| crystal | symmetry | system | method | remark | result | expt. |
|---|---|---|---|---|---|---|
| 4H-SiC | - | silver on the carbon site, site 2b, first coordination shell 4 × Si, average site–Si distance 1.88 Å | r2SCAN | a lower state may be missing; the spin is unsure | number of unpaired electrons in the 0 charge state 1 | - |
| a-HfO<sub>2</sub> with a surface OH coverage of 6.7 per nm² | - | reaction [C6H6N]* + Hf(OtBu)4 → OtBu* + [C6H6N]Hf(OtBu)3 (Hf(OtBu)4 = tetrakis(tert-butoxo)hafnium) at a full inhibitor layer of aniline (bound by aniline + OH* → C6H6N* + H2O; 4.2 per nm²), less one molecule per cell,, 1.19 nm² supercell | r2SCAN+rVV10 | an unconfirmed saddle; one patch of a glass that a learned potential made | shorter of the two Hf-N distances involved in the reaction at the transition state 2.20 angstrom; longer reacting Hf-N distance at the transition state 2.76 angstrom; shorter of the two O-Hf distances involved in the reaction at the transition state 2.11 angstrom; longer reacting O-Hf distance at the transition state 2.94 angstrom | - |
| rutile TiO<sub>2</sub> | P4<sub>2</sub>/mnm | argon interstitial | HSE06 | the carriers may be the host's own; a lower state may be missing; the guest may have taken a host atom's site; this method missed its lab check | maximum stable charge state, q<sub>max</sub> 2 e | - |
| gaseous NbO(OMe)2 | - | name: dimethoxooxoniobium | binary-encounter-Bethe (BEB) theory on Hartree-Fock orbitals with an ωB97M-V threshold | not checked against measurements; Hartree-Fock's electronic state may differ from DFT's | total cross section for ionization by electron impact at 8 eV 0.0597 Å²; total cross section for ionization by electron impact at 10 eV 0.296 Å²; total cross section for ionization by electron impact at 12 eV 0.508 Å²; total cross section for ionization by electron impact at 15 eV 1.60 Å²; total cross section for ionization by electron impact at 20 eV 4.17 Å²; total cross section for ionization by electron impact at 30 eV 8.45 Å² | - |
| one Mo adatom on the Ta(110) surface biaxially compressed by 1.5% | - | - | PBEsol | not checked against measurements | ΔE<sub>hop</sub>, easy direction 0.576 eV | - |
| electron-impact cracking of TiH<sub>2</sub>Cl<sub>2</sub> gas to TiHCl<sub>2</sub>⁺ + H + 2e⁻ | - | - | PBE0-D3(BJ)//ωB97X-D3(BJ) | not checked against measurements; a ground state's spin is unsure | thermochemical threshold at 0 K 10.77 eV | - |
| freestanding (110)-oriented monoclinic Hf<sub>0.5</sub>Zr<sub>0.5</sub>O<sub>2</sub> (P21/c) thin film with a thickness of 5 cation layers | - | alternately stacked hafnium and zirconium planes, uncoated | PBEsol on r2SCAN+rVV10 geometries | not checked against measurements | γ<sub>surf</sub> (mean of both faces) 1.67 J m-2; energy above the bulk monoclinic (P21/c) polymorph 794.1 meV per cation; energy of the uncleaved crystal above the bulk monoclinic phase (space group P21/c) 0.1 meV per cation; abs. face-to-face vacuum-level offset 0.10 eV | - |
| W | Im-3m | free-standing 2.24 nm thick (110) film, 10 atomic layers, 300 K, current along [001] | RPBE on rescaled r2SCAN geometries | not checked against measurements | width-normalised Sharvin conductance G<sub>Sh</sub>/W 29.7 G₀/nm; Sharvin conductance per unit area 1.02 ×10¹⁵ S/m²; Sharvin conductance per unit area relative to the bulk value 1.13; σ/σ<sub>bulk</sub> in the constant relaxation time approximation with τ = τ<sub>bulk</sub> 0.976 | - |
| GaP | - | - | PBEsol (partly with r2SCAN force constants) + Boltzmann transport (3- and 4-phonon and isotope scattering) | only informally compared with measurements | k<sub>L</sub> (T = 200 K) 166 W/(m·K); k<sub>L</sub> (T = 300 K) 96.9 W/(m·K); k<sub>L</sub> (T = 400 K) 65.4 W/(m·K); k<sub>L</sub> (T = 600 K) 37.7 W/(m·K) | thermal conductivity = 100 W/(m K) (300 K) |
| gaseous ReF2 | - | name: rhenium difluoride | ωB97X-D3(BJ) | - | stockholder (Hirshfeld) charge on Re 0.61 e; per-atom F Hirshfeld charge -0.30 e; Re Hirshfeld spin population 4.65; Hirshfeld N<sub>α</sub> − N<sub>β</sub> for each F atom 0.17 | - |
| AlN | - | beryllium on the aluminum site next to an aluminum-site vacancy, spin magnetic moments of 1 and 0 μB in charge states -1 and -2, respectively | r2SCAN + one-dimensional multiphonon theory with HSE06 coupling | the spin is unsure; may be a broken-symmetry spin state; the pair isn't bound at some charges; from an extrapolated curve; other routes probably dominate; such values missed their lab check badly, and real capture can be far faster | hole trapping cross-section at 300 K, direct multiphonon mechanism, trap charge -2 before capture 4.7e-18 cm² | - |
| interstitial molecular N<sub>2</sub> in amorphous In-Ga-Zn-O with In:Ga:Zn of 2:2:1 | - | void-adjacent site where it sits as molecular N<sub>2</sub> in charge state 0, neither N bonded to a metal, E<sub>F</sub> at the CBM, relative to N<sub>2</sub> gas | r2SCAN | a learned potential made the glass; not checked against measurements; without dispersion; one site in one model | formation energy at charge 0 0.10 eV | - |
| aqueous cleavage of the Si-O bond of Si(OH)3-OAl(OH)3⁻ (a cluster model of a silicate of Al) by HF with H3O⁺ | - | associative mechanism, 3 additional explicit waters, preformed etchant complex at 1 mol/L | LC-ωPBE-D3(BJ)/SMD//B3LYP-D4 | this method missed its lab check; the metal has fewer neighbors than in many solids, so may react far more easily than its film; the metal may hold too few waters; forms with a further bridge, which can be much lower, were left out | ΔG‡(25 °C, largest rise from reactants or any earlier minimum) 56.3 kJ mol⁻¹; log10 k (Eyring, per bond, k in s⁻¹, 25 °C, 1 M preassociated etchant) 2.9 | - |
| W(110)/amorphous Al<sub>2</sub>O<sub>3</sub>/W(110) with an excess of 6.2 O atoms nm⁻² | - | W atom (bonded to 2 O at 2.15 to 2.18 Å and 9 W at 2.63 to 3.14 Å; in the electrode's outer plane) in a stack | LAK ΔSCF on r2SCAN geometries | atoms' shifts narrowly missed their lab check; one small model of the interface; the stack has a lower, rebuilt form | W 4f7/2 BE (vs. E<sub>F</sub>, calibrated to one measured line) 31.29 eV; shift in W 4f binding energy from its average over the electrode's interior tungsten atoms 0.10 eV | - |
| 180° ferroelectric domain wall lying in the (11-20) plane of wurtzite Al<sub>0.917</sub>Ga<sub>0.083</sub>N | - | armchair inversion domain wall, one random 240-site supercell | PBEsol on r2SCAN+rVV10 geometries | not checked against measurements | E<sub>DW</sub> 300 mJ/m²; mean E<sub>b</sub> for domain wall motion by one step, wall kept flat 288 mJ/m² | - |
| GaN | - | tin on the gallium site next to a hydrogen interstitial, charge 0, Cs symmetry, local vibrational mode: the 2nd highest of 3 | RPBE at r2SCAN's lattice | - | harmonic mode frequency ω (72-site supercell, Brillouin zone sampled at one point) 1287 cm-1 | - |
| hydroxylated monoclinic ZrO<sub>2</sub>(-111) surface (4.5 bridging OH/nm²) | - | surface O atom (bonded to H, O and Zr; donating an H bond to F; 0.2 Å above the adsorbate-free surface's top heavy atom) beside reacted F2 (split into 2 × F (on Zr)), 0.75 nm⁻² coverage | r2SCAN on r2SCAN+rVV10 geometries | other products may be lower | atoms-in-molecules (AIM) charge on O in the ground state -0.71 e | - |
| GaInZnO<sub>4</sub> | R3m | titanium on the zinc site, ordered approximant, 1e20 defects/cc, each with charge +2, excl. free-carrier scattering, directional avg. | PBEsol (partly with r2SCAN force constants) + T-matrix and Boltzmann transport | the same calculation in r2SCAN missed its lab check on dopants that give free carriers; the defect's scattering is probably a little low; the real, disordered material conducts heat much less well; probably a little high, from the phonon mesh | lattice thermal conductivity reduction at 300 K 13 %; defect-induced thermal resistivity at 300 K 6.3 m K/kW | - |
| gas-phase dissociation NEt2 → CH3CH2NCH2 + CH3 | - | parent molecule: diethylaminyl radical | CCSD(T)//ωB97X-D3(BJ) | not checked against measurements | energy required to break the bond at T = 0 K 0.94 eV | - |
| CuAu-ordered Ga<sub>0.5</sub>Al<sub>0.5</sub>As | P-4m2 | fluorine on the arsenic site, atomically ordered alloy | r2SCAN with HSE06 band edges | a further charge may be stable | maximum stable charge state, q<sub>max</sub> 2 e; lowest stable charge state q -2 e | - |
| V_N near the Si<sub>2</sub>N<sub>2</sub>O/Si(001) interface | - | 4.6 Å inside amorphous Si<sub>2</sub>N<sub>2</sub>O from interface 2, site with 3 bonds to Si, E<sub>F</sub> set at E<sub>V</sub> of Si, exchange with N<sub>2</sub> molecules | HSE06 | one site in one model; not checked against measurements | formation energy of the defect with charge q = +1 0.97 eV; formation energy of the defect with charge q = 0 2.88 eV; formation energy of the defect with charge q = -1 3.71 eV | - |
| adlayer of AlCl on the Al termination of RuAl(100) | - | surface cell area 1.07 nm² | rev-vdW-DF2 | not checked against measurements | average adsorption energy per adsorbate at a coverage of 0.9 nm⁻² (negative if bound) -1.45 eV; average adsorption energy per adsorbate at a coverage of 3.7 nm⁻² (negative if bound) -2.15 eV; average adsorption energy per adsorbate at a coverage of 4.7 nm⁻² (negative if bound) -2.13 eV; average adsorption energy per adsorbate at a coverage of 5.6 nm⁻² (negative if bound) -2.06 eV; average adsorption energy per adsorbate at a coverage of 6.5 nm⁻² (negative if bound) -2.01 eV; average adsorption energy per adsorbate at a coverage of 8.4 nm⁻² (negative if bound) -1.85 eV | - |
| bare Si(111), with adatoms and rest atoms (2×2) | - | Cl atom (bonded to Si of the surface) of reacted HfCl4 (split into Cl3Hf (on Si) and Cl (on Si)), 0.65 nm⁻² coverage | r2SCAN ΔSCF on r2SCAN+rVV10 geometries | its lab check passed, but had no case like this; the real surface's full reconstruction is left out; other products may be lower | Cl 2p3/2 core-level binding energy (CLBE, from the surface's pre-adsorption vacuum level, aligned to one measured peak) 203.93 eV | - |
| single gas-phase pair of neutral Ge and Tl atoms | - | lowest state found, impact parameter b = 0, vs. E<sub>cm</sub> | scalar-relativistic PBE0 | not checked against measurements; lacks spin-orbit coupling, which matters here | r<sub>min</sub>(E = 1 eV) 2.013 angstrom; r<sub>min</sub>(E = 3 eV) 1.888 angstrom; r<sub>min</sub>(E = 10 eV) 1.670 angstrom; r<sub>min</sub>(E = 30 eV) 1.434 angstrom; r<sub>min</sub>(E = 100 eV) 1.167 angstrom | - |
| gaseous ZrCl(NH2)2⁻ | - | singlet, anion of: diamidochlorozirconium | ωB97M-V//ωB97X-D3(BJ) | - | electronic energy difference (triplet minus singlet) 0.41 eV | - |
| PdSn | Pnma | r2SCAN structure, axes b < a < c | LAK | - | ρ₀λ product along a (constant mean free path approximation) 15.0 ×10⁻¹⁶ Ω m²; ρλ along the b axis at constant λ 15.7 ×10⁻¹⁶ Ω m²; c-axis ρ₀λ figure of merit in the constant-mean-free-path approximation 20.4 ×10⁻¹⁶ Ω m²; product of bulk resistivity and electron mean free path ρ<sub>0λ</sub> (constant λ, conductivity averaged over directions) 16.7 ×10⁻¹⁶ Ω m² | - |
| am-In<sub>2</sub>O<sub>3</sub> | - | O atom (neighbours In at 2.11 Å (which has 5 O), In at 2.22 Å (6 O), In at 2.23 Å (6 O), In at 2.26 Å (6 O)), defect-free quenched configuration #1, spectral broadening 1 eV, measured ZnO peak used as the energy calibration standard | LAK with a full core hole on r2SCAN geometries | such values missed their lab check; a learned potential made the glass | O K-edge onset energy (σ = 0.25 Mb) 531.38 eV; center of mass of the O K-edge XAS spectrum between 528 and 548 eV 538.32 eV; energy position of peak 1 of 3 in the O K-edge X-ray absorption near-edge structure 533.0 eV; E<sub>peak</sub> (O K-edge XAS, 2nd of 3 peaks) 535.5 eV; O K-edge absorption peak energy (3rd of 3 peaks) 537.2 eV | - |
| HfSiO<sub>4</sub> in non-crystalline form | - | reaction Hf-O + NH3 → Hf-NH2 + H-O of one molecule with one Hf-O bond, minimum from a search over such bonds | PBE0-D3(BJ) on r2SCAN+rVV10 geometries | the same calculation in r2SCAN+rVV10 missed its lab check on reaction energies; a learned potential made the glass; the search is unsure in glasses with a metal; the attacked bond doesn't fully break | E(product) − E(empty glass) − E(free molecule) -1.10 eV | - |
| Y(EtCp)3 adsorbed on α-cristobalite SiO2(101) with 4.9 single silanols per nm² | - | adsorbed without dissociation, 0.61/nm² | ωB97M-V//r2SCAN+rVV10 | the same calculation in r2SCAN+rVV10 missed its lab check | adsorption energy, defined as E(adsorbate/surface) − E(surface) − E(free adsorbate) -1.42 eV | - |
| V_O with added H near the a-HfO<sub>2</sub>/a-InGaZnO<sub>4</sub> interface | - | d<sub>int</sub> = 0.0 Å (in a-HfO<sub>2</sub>, from interface #1) | HSE06 | one site in one model; one charge is only metastable; the glass itself may hold the carrier; the passivant doesn't stay bonded at the defect; includes a wider rearrangement of the stack; its depth differs with its charge; this method missed its lab check | E(+3/+1) − E<sub>V</sub>, with E<sub>V</sub> of amorphous InGaZnO<sub>4</sub> 2.85 eV | - |
| F on O's site in amorphous In-Ga-Zn oxide (In:Ga:Zn = 10:1:1) | - | at an O site originally bonded to Ga at 1.84 Å, In at 2.04 Å, In at 2.14 Å, Fermi level at the conduction band minimum, against ½F2 and ½O2 | HSE06 | a learned potential made the glass; not checked against measurements; one site in one model; includes a lasting rearrangement of the glass | formation energy at charge -1 0.58 eV | - |
| In vacancy with 3 added H atoms near the amorphous Al<sub>2</sub>O<sub>3</sub>/amorphous In<sub>3</sub>GaZn<sub>2</sub>O<sub>8</sub> interface | - | d<sub>int</sub> = 2.3 Å (in a-In<sub>3</sub>GaZn<sub>2</sub>O<sub>8</sub>, from interface #1) | HSE06 | one site in one model; this method missed its lab check | E(+2/0) − E<sub>V</sub>, with E<sub>V</sub> of amorphous In<sub>3</sub>GaZn<sub>2</sub>O<sub>8</sub> 1.17 eV | - |